First-principles data

At the MACE-MPA-0 (machine-learned potential) level, W$_6$NbTa (P4/mmm, no. 123) shows a lowest zone-centre optic mode frequency (negative when imaginary) of 125.0 cm⁻¹. At the r2SCAN level, AlNb$_2$HfC$_4$ (Pmmm, no. 47) shows a theoretical energy band gap of 0.0 eV. At the r2SCAN+rVV10 level, Heusler GaMnRu$_2$ (remark: not the ground state) shows a volume per atom of 13 Å³/atom. At the HSE06 level, Sc3GaC (P63/mmc) shows a theoretical energy band gap of 0.0 eV. According to PBEsol+DMFT, TiZrW2N4 (Amm2) has a theoretical energy band gap of 0.0 eV. At the PBEsol level, InAlNa$_2$H$_8$ (Amm2, no. 38) shows an ε$_∞$ (isotropic average) of 3.191 and a polarization-averaged long-wavelength refractive index of 1.786. According to PET-OMat-S (machine-learned potential), Sr6Ca2N4Se (R3m) has a largest normal-mode wavenumber at the simulation cell's Brillouin-zone center of 423.2 cm⁻¹ and an energy of mixing ΔE$_{mix}$ (reference states: Ca$_8$N$_4$Se and Sr$_8$N$_4$Se, both in space group F$\bar{4}$3m) of -1.796 meV/atom. At the PBEsol level, In$_4$P$_3$Sb (Pmm2, no. 25) shows a ΔH$_f$ of -0.1 eV/atom. According to r2SCAN, InCaO$_2$Cl (C2/m, no. 12) has a volume per atom of 18 Å³/atom. At the PBEsol on HSE06 bands+SOC level, InSc$_3$N$_4$ (Pm$\bar{3}$m, no. 221) ([111] axis strained uniaxially by -2%) shows an isotropically averaged electron mobility μ$_e$ at 300 K of 352.0 cm²/Vs, a μ$_n$ (∥ stress, 300 K) of 357.4 cm²/Vs, a mean electron mobility transverse to the applied stress at 300 K of 349.2 cm²/Vs, an orientation-averaged mobility of holes at 300 K of 228.4 cm²/Vs, a 300 K mobility of holes in the loading direction of 221.3 cm²/Vs and an average hole mobility perpendicular to the stress at 300 K of 232.0 cm²/Vs. At the PBEsol level, marcasite-type ruthenium diantimonide shows a volume per atom of 21 Å³/atom. In the lab, it shows a volume of 21.05 Å³/atom (diffraction). According to WC, In4P3Te (Pm-3m) has a density of states within about 0.4 eV of the Fermi energy of 0.397 states/eV per atom. According to r2SCAN, InAsSnS (R3m) has a volume per atom of 28 Å³/atom. According to HSE12s, SnCuTi$_2$ (P4/mmm, no. 123) has a theoretical energy band gap of 0.0 eV. At the SCAN level, Rh$_3$Pt (Cmmm, no. 65) shows a density of states within about 0.2 eV of the Fermi energy of 1.416 states/eV per atom and a ⟨v$_F$⟩ of 4.273 10⁵ m/s. At the PBEsol level, Ti$_3$C$_2$ (P$\bar{3}$m1, no. 164) shows a ΔH$_f$ of -0.8 eV/atom. At the LAK level, MoWN (Pmmn) shows a density of states within about 0.4 eV of the Fermi energy of 0.326 states/eV per atom. According to PBEsol, Si$_5$C$_2$Ge$_3$ (R3m, no. 160) (at a pressure of 2 GPa) has a density of states within about 0.2 eV of the Fermi energy of 0.180 states/eV per atom. At the r2SCAN level, Zr$_2$La$_2$O$_5$Te$_2$ (I4/mmm, no. 139) (at a pressure of 6 GPa) shows a theoretical energy band gap of 1.1 eV. At the r2SCAN+D3(BJ) level, rock-salt MgSe (Fm-3m) shows a largest normal-mode wavenumber at the simulation cell's Brillouin-zone center of 335.1 cm⁻¹. According to PBEsol, InLi$_2$AsS$_4$ (I$\bar{4}$2m, no. 121) (remark: without LO-TO splitting) has a top zone-centre optical mode of 372 cm⁻¹. At the PBEsol level, AlPdNb (P6$_3$/mmc, no. 194) (remark: without LO-TO splitting) shows a top zone-centre optical mode of 310 cm⁻¹. According to rSCAN, γ′-Co$_3$Ti (remark: doubtful) has a ΔH$_f$ of -0.2 eV/atom. At the PBEsol level, Rh$_2$SrGeAs (Fmm2, no. 42) shows a volume per atom of 19 Å³/atom. At the PBEsol level, NbV2Mn3Al6 (Imm2) shows a compression modulus of 176 GPa. According to PBEsol, SnSrBa$_2$O (P4/mmm, no. 123) has a VRH shear modulus G of 29.83 GPa, a Hill-averaged Young's modulus of 72.86 GPa, a largest normal-mode wavenumber at the simulation cell's Brillouin-zone center of 204.1 cm⁻¹, a Poisson's ratio (Voigt–Reuss–Hill average) of 0.221, a longitudinal sound velocity v$_l$ (polycrystalline) of 3.879 km s⁻¹ and a S-wave velocity of the polycrystalline material of 2.321 km s⁻¹. According to HSE06, half-Heusler TiPtGe (F-43m) (+0.8% biaxial strain in the (001) plane) has a volume per atom of 18 Å³/atom. At the r2SCAN level, LaZnSi (P63/mmc) shows an elastic modulus C$_{33}$ of 129.7 GPa, an elastic modulus C$_{44}$ of 61.20 GPa, a Poisson's ratio (Voigt–Reuss–Hill average) of 0.194, a longitudinal sound velocity v$_l$ (polycrystalline) of 5.369 km s⁻¹, a S-wave velocity of the polycrystalline material of 3.308 km s⁻¹ and a Debye characteristic temperature from elastic data of 384.7 K. At the HSE06 level, Al$_3$GaN$_2$P$_2$ (Cmm2, no. 35) (remark: without LO-TO splitting) shows a top zone-centre optical mode of 556 cm⁻¹. At the r2SCAN+D3(BJ) level, Sb$_4$O$_4$SeS (Pm, no. 6) shows an average bond length from S to its 2 closest atoms of 2.445 Å and an average bond length from Se to its 2 closest atoms of 2.553 Å. At the PBEsol level, Cs2PuBr3Cl3 (P1) shows a magnetic moment of 0.4 μB per atom. According to HSE06, Sn$_3$CuSr (I4mm, no. 107) has a ΔH$_f$ of -0.3 eV/atom.